Benchmark for Eu3O4Br (Cmcm)

Formation energy. Calculations give -2.687 eV/atom with DFT (PBE), -3.024 eV/atom with r²SCAN+rVV10 and -2.962 eV/atom with DFT (r2SCAN). Measurements give -2500 kJ/mol, or -3.24 eV per atom (formation enthalpy, give or take 0.028, at 298 K, from vapour pressures by Knudsen effusion).